Calculated properties

Formula; Symmetry; System; Theory; Remark; Result; lab value
HfW2TiO8; Cmm2; -; PET-OMAD-S (machine-learned potential); -; mean atomic volume 11.3 Å³ per atom; -
zinc-blende silicon carbide; -; -; DFT (PBE); -; "longitudinal sound velocity v_l (polycrystalline) 12.06 km/s; polycrystalline shear wave velocity 7.663 km/s; elastic Debye temperature θ_D 1146 K"; "longitudinal speed of sound = 11.2 km/s (cubic), Debye temperature = 1200 K (3C, quoted as acoustic-phonon Debye temperature, approximate); SiC (P63mc): transverse speed of sound = 7.64 km/s (ceramic, pressureless sintered Enhanced Hexoloy, residual porosity, density 3.156 g/cm3, ultrasonic)"
PdCu3; Pm-3m; in the PdAu3 lattice; DFT (PBEsol); -; lowest q = 0 optical phonon frequency ν_opt (minus sign if imaginary) 63.02 1/cm; -
NiAs-type SnCu; P6_3/mmc; -; rVV10; -; mean atomic volume 19.9 Å³ per atom; volume = 19.33 Å³/atom (diffraction)
NiCu; P-6m2; -; MACE-MPA-0 (machine-learned potential); -; mean atomic volume 11.4 Å³ per atom; -
CaMgCl4; C2/m; C2/m ordering, 50% unlike pairs; PBE+D3(BJ); -; mean atomic volume 24.8 Å³ per atom; -
Li2ZnTiH8; P-1; -; DFT (PBE); doubtful; CBM effective mass 1.53 mₑ; -
In5Cl9; R-3c; -2.4% equibiaxial strain in (0001); DFT (PBEsol); -; mean atomic volume 26.0 Å³ per atom; unstrained In5Cl9 (R-3c): volume = 28.01 Å³/atom (diffraction)
tolbachite (copper(II) chloride); -; sheared by +4.5% between the [100] and [010] axes; r2SCANh; -; net spin moment 0.00 μB per atom; -
Zn2Al5; C2/m; -; MACE-MPA-0 (machine-learned potential); -; formation enthalpy 0.02 eV per atom; -
Si2CGe; Pm; -2.25% equibiaxial strain in (001); DFT (PBEsol); -; "longest C bond length in the first coordination shell 1.967 Å; strain component in the direction normal to (001) 1.260 %"; -
CsCl-type InSe; Pm-3m; -; DFT (LDA); doubtful; DOS within ~0.2 eV of E_F 0.409 states/eV per atom; -
TaMo2ReS8; Pmm2; +1% biaxial strain in the (010) plane; PBE+D3(BJ); -; "lattice parameter along the a axis 3.195 Å; unit cell dimension b 12.06 Å; c-axis lattice parameter 5.533 Å; theoretical density 6.349 g/cm³; mean nearest-neighbor separation 2.407 Å; shortest bond length from S to its first coordination sphere 2.396 Å"; -
zinc-blende AlAs; F-43m; -; RPBE; -; CBM effective mass 0.33 mₑ; electron mass = 0.71 m_e (low temperature)
KBiRu2O6; Imm2; -; DFT (r2SCAN); -; formation enthalpy -1.28 eV per atom; -
La2MnN2Cl2; I4/mmm; -; DFT (PBE); -; mean atomic volume 18.6 Å³ per atom; -